We ran DFT-r2SCAN on Sr4HfGe3O12 (P-1) and found that its Hill shear modulus is 117.7 GPa, its aggregate Young's modulus Y (VRH) is 290.9 GPa, its Poisson's ratio (Voigt–Reuss–Hill average) is 0.235, its longitudinal sound velocity vl (polycrystalline) is 7.145 km/s and its polycrystalline transverse sound velocity is 4.202 km/s. We ran DFT-r2SCAN on ordered InAs0.4Sb0.6 (R3m) (+1.5% equibiaxial strain in (11-20)) and found that its cell length a is 4.554 Å, its c is 56.07 Å, its ρ is 5.457 g/cm³, its average nearest-neighbor distance is 2.747 Å, its distance from indium to the closest atom in its first coordination shell is 2.668 Å and its longest In–neighbour distance in the first coordination sphere is 2.873 Å. We ran MACE-MPA-0+D3(BJ) (machine-learned potential) on monoclinic zinc tungsten oxide (ε_[010] = +2%, uniaxial) and found that its atomic volume is 11.4 Å^3/atom. In experiments on unstrained ZnWO4 (P2/c), the volume is 11.07 Å³/atom (293 K, diffraction). When CoNiPd (Imm2) is calculated with EAM (force field) (remark: without LO-TO splitting), the maximum zone-center phonon frequency (no LO-TO splitting) is 245 cm⁻¹.